DFT results

[DFT-r2SCAN] CsLi3S2 (P-3m1), +2% biaxial strain in the (0001) plane: atomic volume = 32.2 Å^3/atom
[PET-OMAD-S (machine-learned potential)] diniobium carbide (P3̄m1): Voigt–Reuss–Hill shear modulus = 60.89 GPa, Young's modulus (Voigt–Reuss–Hill average) = 164.8 GPa, elastic stiffness c11 = 344.7 GPa, elastic stiffness c12 = 101.6 GPa, elastic stiffness c13 = 117.2 GPa, elastic stiffness c33 = 320.1 GPa
[PBE+D3(BJ)] BiVC2 (P3m1): atomic volume = 15.6 Å^3/atom
[HSE06@PBE] NaAgGa₂S₄ (C2/m), under 1 GPa: calculated band-gap energy = 1.90 eV
[DFT-r2SCAN] wurtzite aluminum phosphide (P6₃mc): atomic volume = 20.5 Å^3/atom
[PBE+D3(BJ)] 2H-tungsten diselenide, uniaxial strain ε = -4.5% along [0001] (remark: without LO-TO splitting): highest-frequency Γ mode without LO–TO splitting = 310 1/cm; vs experiment: unstrained WSe2 (P63/mmc): highest zone-centre phonon = 310 cm⁻¹ (resonant Raman scattering)
[WC] ScTaO4 (Cmmm), on the lattice of AlTaO4: calculated band-gap energy = 2.67 eV
[LAK] HfAg5Sn2 (Pmm2): average DOS within approximately ±0.2 eV of the Fermi level = 0.376 states/eV per atom
[SevenNet-0 (machine-learned potential)] Cu₂SeSO₈ (Amm2): enthalpy of formation = -0.81 eV per atom
[MACE-MPA-0 (machine-learned potential)] CuVOTe (P4/nmm), +1% equibiaxial strain in (001): strain energy = 1.208 meV per atom, average in-plane stress (σxx + σyy)/2 (tensile > 0) = 1.129 GPa
[PBE0@PBE] Al₅BN₆ (R3), (0001) in-plane biaxial strain of +1%, no out-of-plane cell relaxation: calculated minimum vertical band gap = 6.209 eV
[DFT-PBEsol] La₂CuZrS₆ (Fm3̄m): density ρ = 4.924 g/cc, mean nearest-neighbor separation = 2.512 Å, unit-cell edge length a = 9.447 Å, average nearest-neighbor distance at the 6-coordinate Zr site = 2.437 Å
[DFT-PBE] CsSnClI₂ (Pmmm), uniaxial strain ε = -1% along [010]: unit-cell edge length a = 4.662 Å, lattice parameter b = 5.479 Å, length of lattice vector c = 8.544 Å, density ρ = 4.115 g/cc, mean nearest-neighbor separation = 3.221 Å, shortest center-to-vertex distance in the Cl coordination polyhedron = 2.740 Å
[DFT-r2SCAN] B2 PdMg: average DOS within approximately ±0.2 eV of the Fermi level = 0.412 states/eV per atom, mean Fermi velocity ⟨vF⟩ = 6.392 10⁵ m/s, Tm = 1682 K
[DFT-PBEsol] Li₄CaMgSi₂ (R3m), +2% equibiaxial strain in (0001): lattice strain Δd/d0 of the (0001) planes = -6.743 %
[DFT-PBEsol] Ag₃AsO₃ (R3c): hole effective mass (harmonic mean over directions) = 1.157 m_0
[DFT-PBE] GaAl₄As₄Sb (R3m), -0.8% equibiaxial strain in (0001): strain energy = 1.387 meV per atom, average in-plane stress (σxx + σyy)/2 (tensile > 0) = -1.110 GPa
[DFT-PBE] PtAg2NiSi4 (Pm): density ρ = 7.193 g/cc, mean nearest-neighbor separation = 2.387 Å, unit-cell edge length a = 5.352 Å, lattice parameter b = 3.755 Å, length of lattice vector c = 6.684 Å, β angle of the conventional unit cell = 90.80 deg
[EAM (force field)] Fe₃Pt₆Ni₂Ag (C2/m), -1.2% equibiaxial strain in (010): atomic volume = 13.1 Å^3/atom
[PET-OMat-S (machine-learned potential)] BaZrIr₆Si₄ (P6/mmm): atomic volume = 16.8 Å^3/atom
[DFT-HSE06] TiSn₂S₃Se₃ (P3m1): calculated minimum vertical band gap = 1.060 eV
[DFT-PBE] Zr₂Fe₁₂P₇ (P6̄): highest spin moment of any atom = 1.150 μ_B
[DFT-PBEsol] Ti₃NiSi₄ (Pm), -4.5% equibiaxial strain in (100): atomic volume = 13.0 Å^3/atom
[GFN1-xTB (tight binding)] In₄AsN₃ (P4̄3m), uniaxial strain ε = +0.75% along [001]: atomic volume = 19.5 Å^3/atom
[MACE-MPA-0 (machine-learned potential)] PbZrO3 (Amm2): atomic volume = 15.3 Å^3/atom; vs experiment: volume = 14.36 Å³/atom (diffraction)
[DFT-PBE] Si₂GeSn (Pmm2), +1% equibiaxial strain in (001): softest optical mode frequency at q = 0 (negative if unstable) = 81.48 1/cm
[DFT-PBE] TaNbO₅ (P2₁/m), uniaxial strain ε = +2.4% along [010]: longest center-to-vertex distance in the O coordination polyhedron = 2.177 Å, mean ε_trans = -0.194 %
[DFT-PBEsol] In₂Ga₂As₃P (P3m1), +1% equibiaxial strain in (101̄0): strain energy = 1.677 meV per atom, average in-plane stress (σxx + σyy)/2 (tensile > 0) = 1.195 GPa
[PW91] Sn₄S₇Se (R3m) (remark: doubtful: it includes the strain energy of another functional's geometry): enthalpy of formation = -0.39 eV per atom
[rev-vdW-DF2] CuInBi (I4mm): density ρ = 9.326 g/cc, mean nearest-neighbor separation = 2.906 Å, unit-cell edge length a = 3.265 Å, length of lattice vector c = 12.94 Å, average nearest-neighbor distance at the 13-coordinate Bi site = 3.331 Å
[DFT-PBE] WVO4 (P21/c): calculated band-gap energy = 0.00 eV
[WC] TaNbC₂ (P3m1), fixed TaNbN₂ cell: average DOS within approximately ±0.2 eV of the Fermi level = 0.650 states/eV per atom, mean Fermi velocity ⟨vF⟩ = 3.946 10⁵ m/s